HSE06 hybrid DFT gives Au5GeO4 [P21/c] a calculated least direct gap of 0.99 eV, a calculated band gap with spin-orbit coupling of 0.79 eV, a density of 11.78 g/cm³ and an energy above competing phases of 274 meV/atom.

HSE06 hybrid DFT gives YGa3S6 [R-3] a calculated least direct gap of 2.63 eV and a calculated band gap with spin-orbit coupling of 2.23 eV.

HSE06 hybrid DFT predicts that monoclinic RuZnO4 [P2/c] has a calculated least direct gap of 1.28 eV.

r2SCAN+D4 predicts that triclinic ZnSb4N6H18S7 [P-1] has a calculated least direct gap of 2.17 eV.

HSE06 hybrid DFT predicts that orthorhombic InSbSe3 [Pnma] has a calculated least direct gap of 1.79 eV. In the lab, it shows a band gap of 0.92 eV (optical measurement).

HSE06 hybrid DFT gives triclinic SnCsSe3 [P-1] a calculated least direct gap of 2.21 eV and a calculated band gap with spin-orbit coupling of 2.06 eV.

HSE06+D3 predicts that tetragonal AlCuSiTe4 [I-4] has a calculated least direct gap of 2.12 eV, a calculated band gap with spin-orbit coupling of 1.11 eV, a density of 5.49 g/cm³ and an energy above competing phases of 3 meV/atom. In the lab, AlCuSiTe4 (tetragonal) shows a density of 4.86 g/cm³ (calculated from X-ray cell).

r2SCAN+U predicts that cubic Ni2SiO4 (nickel(II) orthosilicate) [Fd-3m] has a calculated least direct gap of 3.71 eV.